tetragonal AuCsSe2 (P4/mbm, no. 127), at 1.5 GPa by r2SCAN meta-GGA -> CBM effective mass 0.53 m_0
monoclinic C7H4Cl2O (P2_1, no. 4), (001) in-plane biaxial strain of -3% by rVV10 -> mean atomic volume 11.9 A^3/atom; vs observed: unstrained C7H4Cl2O (P21): volume 12.56 Å³/atom (120 K, diffraction)
tetragonal RhTi, (001) in-plane biaxial strain of -1% by HSEsol -> calculated energy band gap 0.00 eV; vs observed: unstrained RhTi (phase not stated): band gap 0 eV (a metal, no gap)
rhombohedral CdCl12Cs4Sc2 (R-3m, no. 166), [11-20], [1-100] shear strain component = +2.25% by HSE06 hybrid DFT -> average nearest-neighbor distance ⟨d_NN⟩ 2.740 Å, shortest Cs–neighbor distance in the first coordination shell 3.544 Å, longest Cs bond length in the first coordination shell 3.986 Å
monoclinic Cd2SSe3Te2Zn4 (Cm, no. 8), (001) in-plane biaxial strain of -3% by B1WC -> calculated energy band gap 1.65 eV
triclinic HfS2SeTe3Zr2 (P1, no. 1), Cm-ordered, unlike-pair fraction 31% by r2SCAN+D3(BJ) -> unit-cell edge length a 3.843 Å, b lattice parameter 7.614 Å, lattice constant c 9.395 Å, ρ_calc 5.826 g/cm³, average nearest-neighbor distance ⟨d_NN⟩ 2.674 Å
orthorhombic Al6Mn5 (Immm, no. 71) by PBEsol+SOC -> magnetic moment per atom 1.11 μB per atom
cubic CoRu7 (Fm-3m, no. 225) by optB88-vdW -> calculated energy band gap 0.00 eV
orthorhombic Cu2S2SeSi (Imm2, no. 44) by GGA-PBEsol -> calculated smallest valence-to-conduction band gap at the same k-point 0.342 eV
Bi2BrClO2, two-dimensional structure, biaxially strained in plane by +1% by SevenNet-l3i5+D3(BJ) (machine-learned potential) -> elastic strain energy 1.885 meV per atom, mean in-plane 2D stress (positive = tensile) 1.171 N/m
InGa6N7 (R3) by HSE06 hybrid DFT -> mean atomic volume 11.9 A^3/atom
orthorhombic Li2NaS2Se2Ta (Fmm2, no. 42) by PET-MAD-S 1.6 (machine-learned potential) -> lowest ω_opt(Γ) (< 0 if imaginary) 65.50 cm⁻¹
YbVO4 (I41/amd) by GGA-PBEsol (remark: 4f levels left out) -> G_Hill 58.16 GPa, aggregate Young's modulus Y (VRH) 154.9 GPa, C11 277.9 GPa, C12 60.91 GPa, C13 95.58 GPa
monoclinic CoGe8Pd2Pt (C2, no. 5) by r2SCAN meta-GGA -> ρ_calc 8.773 g/cm³, average nearest-neighbor distance ⟨d_NN⟩ 2.514 Å, unit-cell edge length a 5.907 Å, b lattice parameter 11.43 Å, lattice constant c 5.878 Å, interaxial angle β in the conventional cell 90.09 degrees
La2GeBr2 (R-3m) by rVV10 -> bulk elastic modulus 28 GPa
Hf6TiMnPd4 (I4mm) by mBEEF (remark: not the ground state; doubtful) -> DOS within ~0.4 eV of E_F 0.695 states/eV per atom, DOS spin polarization near E_F 2.23 %, largest single-site spin moment (m_max) 3.773 Bohr magnetons
rhombohedral perovskite GaLaO3, at 4.5 GPa by HSE06 hybrid DFT -> mean atomic volume 11.5 A^3/atom; vs observed: GaLaO3 (R-3c) at ambient pressure: volume 11.91 Å³/atom (diffraction)
orthorhombic Al5Co6Si (Cmmm, no. 65) by HSEsol -> calculated energy band gap 0.00 eV
monoclinic La2LiO6Ru (C2/m, no. 12) by SevenNet-l3i5 (machine-learned potential) (remark: without LO-TO splitting) -> top zone-centre optical mode 641 cm⁻¹
trigonal C6Nb2Si3W (P3m1, no. 156) by PET-OMat-S (machine-learned potential) -> formation energy from the elements 0.15 eV/atom
orthorhombic S2Te (P2_12_12_1, no. 19) by HSE06+D3(BJ) -> formation energy from the elements 0.10 eV/atom
LaMnTiSn2 (I-4m2) by DFT-LDA -> magnetic moment per atom 0.39 μB per atom
Mn2CrB6 (P6/mmm) by MACE-MPA-0 (machine-learned potential) -> G_Hill 190.2 GPa, aggregate Young's modulus Y (VRH) 450.4 GPa, C11 578.3 GPa, C12 151.1 GPa, C13 104.6 GPa, C33 342.2 GPa
trigonal AcMnO6Te (P312, no. 149) by HSE06 hybrid DFT (remark: doubtful: the run may have ended in a false, metastable or unconverged electronic or spin state) -> calculated energy band gap 0.00 eV